Computed values

Q: What does GGA-PBEsol give for hexagonal Sb2 Tl1 [P6/mmm, no. 191]?
A: The computed band gap is 0.00 eV.

Q: What does GGA-PBEsol give for rhombohedral Ba1 Ga1 Ni2 [R-3m, no. 166]?
A: The volume is 20.4 Å³ per atom.

Q: What does MACE-MPA-0 (machine-learned potential) give for trigonal Fe1 Ni4 Pd1 [P-3m1, no. 164] (1 + 1 superlattice)?
A: The bulk modulus is 193 GPa.

Task: estimate the GGA-PBEsol result for rhombohedral Cs1 La1 S2 [R-3m, no. 166].
Answer: mean electron mass 0.55 electron masses

Task: estimate the GGA-PBEsol result for orthorhombic Hf1 Si1 Ta1 [Pnma, no. 62].
Answer: volume 17.3 Å³ per atom

Task: estimate the BEEF-vdW result for tetragonal Fe3 Hf4 Ir1 [P4/mmm, no. 123] (remark: doubtful: it includes the strain energy of another functional's geometry).
Answer: energy of formation -0.46 eV per atom

Task: estimate the PET-OMat-S (machine-learned potential) result for orthorhombic C1 Cd1 Zr2 [Cmcm, no. 63].
Answer: volume 17.8 Å³ per atom

Task: estimate the optPBE-vdW result for monoclinic Ge2 Lu1 Mn2 Ru2 Sc1 Si2 [P2, no. 3] (2 + 2 superlattice) (remark: doubtful: it includes the strain energy of another functional's geometry).
Answer: energy of formation -0.55 eV per atom

Q: What does SevenNet-0 (machine-learned potential) give for ScRh2NiC [P4/mmm]?
A: The shear modulus (Hill average) is 36.26 GPa, the Young's modulus (Hill average) is 102.5 GPa, the elastic constant C11 is 287.6 GPa, the elastic constant C12 is 143.7 GPa, the elastic constant C13 is 152.8 GPa and the elastic constant C33 is 306.7 GPa.

Task: estimate the HSE06 result for tetragonal B1 C1 Co2 Dy1 [I4mm, no. 107].
Answer: net moment 1.05 μB per atom

Q: What does GGA-PBEsol give for tetragonal silver gallium sulfide?
A: The volume is 21.2 Å³ per atom.
Experimentally, AgGaS2 (I-42d) has a volume of 21.30 Å³/atom (diffraction).

Q: What does HSE06 give for tetragonal Bi2 O8 Sb1 V1 [I-4, no. 82] (1 + 1 superlattice)?
A: The density is 7.537 g/cm³, the mean distance to the nearest neighbour is 1.904 Å, the lattice constant a is 5.240 Å, the lattice constant c is 11.53 Å, the mean distance from V to its 4 nearest neighbours is 1.722 Å and the mean distance from Sb to its 4 nearest neighbours is 1.887 Å.

Q: What does PET-OMat-S (machine-learned potential) give for HfTiPd6 [P4/mmm] (2 + 2 superlattice)?
A: The energy of formation is -0.76 eV per atom.

Q: What does LDA give for trigonal Ag2 As1 Ca1 P1 Sr1 [P-3m1, no. 164] (2 + 2 superlattice) (remark: doubtful: the gap is so narrow that the bands may be crossed or inverted)?
A: The computed band gap is 0.09 eV.

Q: What does vdW-DF-C09 give for cubic Fe1 K2 O6 Ru1 [Fm-3m, no. 225] (1 + 1 superlattice) (remark: doubtful: it includes the strain energy of another functional's geometry)?
A: The energy of formation is -1.44 eV per atom.

Q: What does PBEsol+DMFT give for Cu3Au-type TiIr3?
A: The largest lasting moment of a d shell in the paramagnet is 0.055 μB, the largest instantaneous moment of a d shell is 1.565 μB and the mass enhancement of the quasiparticles is 1.015.

Task: estimate the TM result for SiGeS4 [P-3m1] (1 + 1 superlattice).
Answer: hole mass (harmonic mean over directions) 0.523 m_e

Task: estimate the SOGGA result for orthorhombic Pd4 Si1 [Cmmm, no. 65].
Answer: reflectance at 589 nm 55.45 %, refractive index at 589 nm 2.683, extinction coefficient at 589 nm 3.244, refractive index at 193 nm 1.308 and extinction coefficient at 193 nm 1.558

Q: What does PET-OMat-S (machine-learned potential) give for orthorhombic Ge1 O4 Sn1 [Cmmm, no. 65] (1 + 1 superlattice)?
A: The bulk modulus is 185 GPa.

Q: What does r²SCAN give for tetragonal Ag1 Al1 Co2 [P4/mmm, no. 123] (remark: doubtful: it relaxed to a cell whose proportions differ from the given one's by over 8%)?
A: The net moment is 0.81 μB per atom.

Q: What does r²SCAN give for tetragonal indium vanadate [I41/a, no. 88]?
A: The onset of strong absorption (10 per μm) is 3.201 eV, the refractive index at 589 nm is 2.621 and the refractive index at 193 nm is 2.511.

Q: What does HSE06 give for orthorhombic Ba1 Co1 Mg2 [Cmcm, no. 63]?
A: The computed band gap is 0.00 eV.

Q: What does r²SCAN give for cubic Al4 La1 Sc1 [F-43m, no. 216] (1 + 1 superlattice)?
A: The elastic Debye temperature is 407.9 K.

Q: What does GGA-PBEsol give for orthorhombic Ge1 Sn1 Y2 [Amm2, no. 38] (1 + 1 superlattice)?
A: The energy of formation is -0.88 eV per atom.